1. BaRh2SnGe (P4/nmm): r2SCAN bulk modulus K 62 GPa
2. FePO4 (P-1): r2SCAN+U bulk modulus K 38 GPa [measured: FePO4 (P3121): bulk modulus = 24.2 GPa (high-pressure neutron powder diffraction)]
3. cesium monoantimonide (CsSb) (P212121): r2SCAN+rVV10 bulk modulus K 14 GPa
4. LaGaAl3 (I4mm): r2SCAN bulk modulus K 76 GPa
5. SrPd2Cd (R-3m): r2SCAN bulk modulus K 82 GPa
6. Hf3TiO4 (P-6m2): r2SCAN bulk modulus K 225 GPa
7. zinc nitrate (Zn(NO3)2) (R-3): r2SCAN+rVV10 bulk modulus K 32 GPa
8. PtGeS (Pca21): r2SCAN+rVV10 bulk modulus K 154 GPa
9. Ce2Co3Si (R-3m): PBE bulk modulus K 136 GPa
10. CoNi4Zn2Al3 (P4/mmm), spin polarisation off: r2SCAN bulk modulus K 177 GPa
11. chromium niobate (CrNbO4) (I41md): r2SCAN+U bulk modulus K 224 GPa [measured: CrNbO4 (alloy, P42/mnm): bulk modulus = 180 GPa]
12. Lu2CdS4 thiospinel: r2SCAN bulk modulus K 72 GPa
13. CsFe2As2 (I4/mmm): r2SCAN bulk modulus K 35 GPa
14. BaTaO2(OH)3 (P1): r2SCAN+rVV10 bulk modulus K 74 GPa
15. Cs2LiGaF6 (P-3m1): r2SCAN+rVV10 bulk modulus K 33 GPa
16. TiMoC2 (R-3m): PBE bulk modulus K 297 GPa
17. Cs3Ag4C16Cl7 (Pm): r2SCAN+rVV10 bulk modulus K 63 GPa
18. Ti2AlB2 (Cmmm): r2SCAN bulk modulus K 178 GPa
19. TlMn3O6 (C2/m): r2SCAN+rVV10 bulk modulus K 72 GPa
20. lithium hexafluorobismuthate (LiBiF6) (R-3): r2SCAN+rVV10 bulk modulus K 28 GPa
21. Li2SiN2 (I-42d): r2SCAN bulk modulus K 114 GPa
22. CsInBiSb (C2/m): r2SCAN+rVV10 bulk modulus K 20 GPa
23. Mg2MnPt3 (P4/mmm): r2SCAN bulk modulus K 149 GPa
24. Sc4Ni5Ga3 (Pm): PBE bulk modulus K 114 GPa